HSE06 run on SiO2 in P6322, -0.8% uniaxial strain along [11-20] finished: calculated direct gap E_g,dir = 7.385 eV, median optical transition energy E_med = 15.90 eV, E(ε) − E(0) = 0.397 meV/atom, applied uniaxial stress (σ > 0 for tension) = -0.584 GPa; vs lab value: unstrained SiO2 (P42/mnm): optical gap = 8.75 eV (single crystal, 290 K, optical absorption threshold)
PET-OMat-S (machine-learned potential) run on CaRhFeGe2 in I-4m2 (remark: without LO-TO splitting) finished: top zone-centre optical mode = 284 cm⁻¹
TASK run on AlBaGeH in P3m1, +1.5% uniaxial strain along [0001], other dimensions held finished: effective mass of electrons = 0.45 m_0
r²SCAN run on Li3BiS4 in I4/mmm finished: density of states N(E) averaged over approximately E_F ± 0.2 eV = 0.680 states/eV per atom
PBEsol run on Ta5Ni in C2/m finished: volume per atom = 16.6 Å³/atom
TM run on Sc₄C₃P in R3̄m finished: volume per atom = 14.1 Å³/atom
rev-vdW-DF2 run on HgCN₂ in P2₁/c, -0.5% biaxial strain in the (001) plane finished: volume per atom = 15.4 Å³/atom; vs lab value: unstrained HgCN2 (P21/c): volume = 15.25 Å³/atom (diffraction)
MS-B86bl run on YV2Ru3 in P4/mmm finished: density of states N(E) averaged over approximately E_F ± 0.2 eV = 0.798 states/eV per atom
HSE06 run on Al₂CuPtTi₂ in P6̄m2, -2.4% uniaxial strain along [1-100], other dimensions held finished: density of states N(E) averaged over approximately E_F ± 0.2 eV = 0.567 states/eV per atom, E(ε) − E(0) = 8.041 meV/atom, applied uniaxial stress (σ > 0 for tension) = -7.348 GPa
vdW-DF-cx run on MoWSi₃C₅ in R3m finished: density of states N(E) averaged over approximately E_F ± 0.2 eV = 0.319 states/eV per atom
MACE-MPA-0 (machine-learned potential) run on TiZrPb₂O₆ in Pmm2, -0.75% biaxial strain in the (001) plane (remark: doubtful: it relaxed to a cell whose proportions differ from the given one's by over 8%) finished: volume per atom = 14.9 Å³/atom
MACE-MPA-0 (machine-learned potential) run on NbGeO₄ in I4̄ (remark: without LO-TO splitting) finished: top zone-centre optical mode = 588 cm⁻¹
r²SCAN run on Si₂GeSn in P2/m, +1.5% biaxial strain in the (010) plane, other dimensions held finished: calculated energy band gap = 0.00 eV
HSE06 run on SnTe in Pnma, +1% uniaxial strain along [010] finished: calculated energy band gap = 0.52 eV; vs lab value: unstrained SnTe (Fm-3m): band gap = 0.2 eV
r²SCAN run on CrV2CN2 in I4/mmm (remark: not the ground state; doubtful) finished: ΔE_f = -0.81 eV per atom
mBEEF run on PtTbC₂ in Amm2 finished: calculated energy band gap = 0.00 eV